First-principles data

Compound & Symmetry & System & Method & Remark & Result & experimental value \\
\hline
L12 MnZn₃ & Pm3̄m, #221 & - & OFR2 & not the ground state & mean atomic volume 13.2 Å^3/atom & volume = 14.38 Å³/atom (diffraction) \\
Pb₃Hg₂Se₅ & R3m, #160 & - & DFT (r2SCAN) & - & harmonic mean of the directional hole effective masses 0.573 m_e & - \\
Au₃TaSe₂Te₂ & Cmm2, #35 & - & DFT (PBEsol) & - & mean atomic volume 28.3 Å^3/atom & - \\
LiF₂ & P1̄, #2 & - & AM05 & - & theoretical VBM–CBM gap 2.58 eV & - \\
Hf3TiN4 & Pmm2 & - & WC & - & electronic density of states near the Fermi level (within about 0.2 eV) 0.296 states/eV per atom & - \\
Mg₄SiGeO₈ & F4̄3m, #216 & - & DFT (LDA) & - & harmonic mean of the directional hole effective masses 2.116 m_e & - \\
C54 TiGe₂ & Fddd, #70 & (100) plane strained biaxially by -1% & DFT (r2SCAN) & - & cell parameter a 5.067 Å; lattice parameter b 8.539 Å; lattice parameter c 8.645 Å; density 6.859 g/cm³; mean nearest-neighbor separation 2.598 Å; shortest center-to-vertex distance in the Ti coordination polyhedron 2.598 Å & TiGe2 (Fddd): a = 8.611, b = 5.031, c = 8.789 Å (powder XRD, on the paper's own axes); unstrained TiGe2 (TiSi2 type, Fddd): density = 6.69 g/cm³ (X-ray) \\
BaIrAsO₆ & P312, #149 & - & hybrid DFT (HSE06) & - & density 6.443 g/cm³; mean nearest-neighbor separation 1.947 Å; cell parameter a 5.082 Å; lattice parameter c 5.767 Å; avg. NN distance at the Ir site (6 neighbors) 1.949 Å & - \\
Sr₂PbO₄ & Pbam, #55 & - & hybrid DFT (HSE06) & - & density 6.809 g/cm³; mean nearest-neighbor separation 2.271 Å; cell parameter a 6.139 Å; lattice parameter b 10.15 Å; lattice parameter c 3.495 Å; mean bond length at the Pb site for 6-fold coordination 2.220 Å & a = 6.159, b = 10.078, c = 3.502 Å (orthorhombic Pbam, single crystal, single-crystal X-ray diffraction, on the paper's own axes) \\
ScVN₂ & R3̄m, #166 & same cell size and shape as ScTiN₂ & hybrid DFT (HSE06) & - & lowest ω_opt(Γ) (< 0 if imaginary) 181.3 cm^-1 & - \\
Ti₃Mg₂ & R3̄m, #166 & (0001) plane strained biaxially by -2.4% & MACE-MPA-0 (machine-learned potential) & - & mean atomic volume 18.3 Å^3/atom & - \\
Zn₂BC₂ & I4/mmm, #139 & - & HSE12 & without LO-TO splitting & maximum zone-center phonon frequency (no LO-TO splitting) 1540 cm^-1 & - \\
RhAl₃ & Pm3̄n, #223 & - & PET-OMAD-S (machine-learned potential) & - & longitudinal sound velocity v_l (polycrystalline) 6.762 km/s; transverse wave speed c_T in a polycrystalline solid 3.905 km/s; Debye temperature derived from elastic moduli 530.2 K & - \\
HfSnSe₄ & C2/m, #12 & - & rVV10 & - & lowest ω_opt(Γ) (< 0 if imaginary) 29.09 cm^-1 & - \\
Mn₂FeCoNi₈ & Fmmm, #69 & - & r2SCAN+rVV10 & not the ground state & magnetization M 1.44 μB per atom & - \\
Ba₂Zn₂As₂O & I4/mmm, #139 & - & DFT (PBEsol) & - & theoretical VBM–CBM gap 0.00 eV & - \\
BaMg₃Te₄ & P6₃/mmc, #194 & - & DFT (PBEsol) & - & m_e* 0.31 m_e & - \\
BeZn₃S₄ & I4̄2m, #121 & - & DFT (PBEsol) & - & m_e* 0.22 m_e & - \\
Zr₂WTi₃ & R3̄m, #166 & - & hybrid DFT (HSE06) & without LO-TO splitting & maximum zone-center phonon frequency (no LO-TO splitting) 222 cm^-1 & - \\
CuNi₂Co & P4/mmm, #123 & - & DFT (LDA) & - & electronic density of states near the Fermi level (within about 0.4 eV) 1.454 states/eV per atom; spin polarization around the Fermi energy -66.39 %; largest local magnetic moment (spin contribution) 1.623 μ_B & - \\
Pd2Cd5Cu & Cmmm & on the lattice of Pd2Cd5Au & PET-OMat-S (machine-learned potential) & doubtful: it relaxed to a cell whose proportions differ from the given one's by over 8% & lowest ω_opt(Γ) (< 0 if imaginary) 15.18 cm^-1 & - \\
CaScSe₂ & P4/mmm, #123 & - & optB88-vdW & - & theoretical VBM–CBM gap 0.00 eV & - \\
CaCdOSe & P6₃mc, #186 & - & hybrid DFT (HSE06) & - & mean atomic volume 21.1 Å^3/atom & - \\
VW₂ & I4/mmm, #139 & - & DFT (PBEsol) & - & electronic density of states near the Fermi level (within about 0.2 eV) 0.435 states/eV per atom; ⟨v_F⟩ 7.148 10⁵ m/s; Drude plasma energy ħω_p averaged over directions 7.005 eV; in-plane Drude plasma frequency 7.088 eV; ω_p ∥ c 6.837 eV; ⟨ρλ⟩ (orientational average) 8.594 10⁻¹⁶ Ω m² & - \\